Within HSE06, Hf₃Zn₂In (space group P4/mmm) (+1% [001] uniaxial strain) is found to have a density of states within about 0.2 eV of the Fermi energy of 0.619 states/eV per atom, a ΔE vs. the undeformed cell of 0.673 meV/atom and a uniaxial stress (tension positive) of 1.030 GPa.
Within r2SCAN+rVV10, Hf2SnPtSe8 (space group P3m1) is found to have a mass density of 7.332 g/cc, a mean nearest-neighbour distance of 2.639 Å, a lattice constant a of 3.757 Å, a c-axis lattice parameter of 24.13 Å and a mean distance between the selenium site and the 3 closest atoms of 2.639 Å.
ScNb₅ (space group Cmmm) was studied in vdW-DF-cx, where its density of states within about 0.2 eV of the Fermi energy equals 1.573 states/eV per atom.
In5As4Sb (space group I-4) was studied in PET-OMat-S (machine-learned potential), where its GH equals 23.64 GPa, its Young's modulus (Voigt–Reuss–Hill average) equals 60.47 GPa, its C11 equals 71.99 GPa, its C12 equals 29.67 GPa, its C13 equals 35.39 GPa and its C33 equals 65.86 GPa.
W2Ag2CuAl3 (space group P4mm) was studied in PBEsol, where its lowest zone-centre optic mode frequency (negative when imaginary) equals 87.14 cm^-1, its 300 K lattice-scattering resistivity in the basal plane equals 45.46 μΩ cm, its e-ph resistivity at 300 K (I ∥ c) equals 54.90 μΩ cm, its electron-phonon coupling parameter equals 0.323 and its electronic mean free path ℓ at 300 K equals 4.983 nm.
Within r²SCAN, Mg2ZnSSe2 (space group Cmc21) (remark: without LO-TO splitting) is found to have a maximum zone-center phonon frequency (no LO-TO splitting) of 336 cm^-1.
Within HSE06, H₄SnNI₃ (space group R3) (remark: without LO-TO splitting) is found to have a maximum zone-center phonon frequency (no LO-TO splitting) of 3439 cm^-1.
Within r2SCAN+SOC, D023 Pd₃In is found to have an average volume per atom of 16.0 Å3/atom.
Within HSE06, BaSr₂SnN (space group P4/mmm) (remark: without LO-TO splitting) is found to have a maximum zone-center phonon frequency (no LO-TO splitting) of 202 cm^-1.
Within HSE06, LaZnSi (space group I4₁md) is found to have a lowest zone-centre optic mode frequency (negative when imaginary) of 96.28 cm^-1.
Within PBEsol, LaAuZnP₂ (space group P3m1) is found to have a density of states within about 0.2 eV of the Fermi energy of 0.061 states/eV per atom.
orthorhombic NiSi (space group Pnma) (+2.25% [010] uniaxial strain) was studied in MS2, where its average volume per atom equals 11.8 Å3/atom. In the lab, unstrained NiSi (Pnma) shows a volume of 12.15 Å³/atom (diffraction).
Within WC, In2AlAs2Sb (space group I-4m2) (at 4.5 GPa) is found to have a calculated minimum direct energy gap of 0.277 eV.
Within PET-OMat-S (machine-learned potential), HfCu₂ (space group P6/mmm) (+1.5% equibiaxial strain in (0001)) (remark: without LO-TO splitting) is found to have a maximum zone-center phonon frequency (no LO-TO splitting) of 217 cm^-1.
Within LDA, NbMn4Mg (space group F-43m) is found to have a density of states within about 0.2 eV of the Fermi energy of 1.444 states/eV per atom, a maximum local spin moment of 0.000 μ_B and a spin polarization near the Fermi level of -4.36 %.
Cd2Zn2SeTe3 (space group Cm) was studied in r2SCAN+D4, where its direction-averaged hole mass mh (harmonic mean) equals 0.228 m0.
AlVO₄ (space group Cmcm) was studied in DD-RSH-CAM, where its calculated minimum direct energy gap equals 6.565 eV.
Cs2Mg4Se3S (space group Amm2) was studied in PBEsol, where its average volume per atom equals 29.5 Å3/atom.
Within r²SCAN, ordered Mg₀.₃₇₅Cd₀.₆₂₅S (space group R3m) is found to have a lattice constant a of 4.100 Å, a c-axis lattice parameter of 80.29 Å, a mass density of 3.799 g/cc and a mean nearest-neighbour distance of 2.490 Å.
Within AM05, Na2SrMgBi2 (space group P-4m2) is found to have an average volume per atom of 34.3 Å3/atom.
Within LDA, ordered Mg₀.₇₅Hg₀.₂₅Te (space group Pm) is found to have a calculated bandgap energy of 0.98 eV.
GaScSeTe2 (space group R-3m) was studied in LDA (remark: doubtful: it includes the strain energy of another functional's geometry), where its formation energy equals -0.74 eV/atom.
Within HSE06+BSE, KTaO₃ (space group Cmmm) is found to have a BSE refractive index at 589 nm of 2.233. Measurements on KTaO3 (cubic, Pm-3m) find a refractive index of 2.24 (single crystal, at 623 nm).
Within WC, Zr₃Se₂S (space group R32) is found to have an ω_max(Γ) of the simulation cell of 300.6 cm^-1 and an E_mix (ref. ZrS and ZrSe, both P-6m2) of 23.75 meV/atom.
Sr4BaS5 (space group I4/mmm) was studied in r2SCANh, where its calculated bandgap energy equals 3.33 eV.
FrCsPb₂F₆ (space group Fm-3m) was studied in PBEsol, where its formation energy equals -2.47 eV/atom.
LiYPdSn (space group F-43m) was studied in PET-OMat-S (machine-learned potential), where its average volume per atom equals 19.2 Å3/atom.
VWO₅ (space group Amm2) (using the RuWO₅ cell parameters) was studied in r²SCAN, where its mean nearest-neighbour distance equals 1.883 Å and its mean distance between the vanadium site and the 6 closest atoms equals 1.965 Å.
Within r²SCAN, Cu₂Rh₃Al₅ (space group P4/mmm) is found to have a 300 K lattice-scattering resistivity in the basal plane of 8.574 μΩ cm, an e-ph resistivity at 300 K (I ∥ c) of 7.871 μΩ cm, an electron-phonon coupling parameter of 0.242 and an electronic mean free path ℓ at 300 K of 25.27 nm.
Within HSE06, KRbMg₃GeP₄ (space group P2) (-1.2% [001] uniaxial strain) is found to have an average volume per atom of 25.3 Å3/atom.
SiGeS4 (space group I41/a) was studied in RS-DDH, where its calculated minimum direct energy gap equals 2.925 eV.
TaCuGe₂ (space group P4/nmm) was studied in WC, where its density of states within about 0.2 eV of the Fermi energy equals 0.259 states/eV per atom.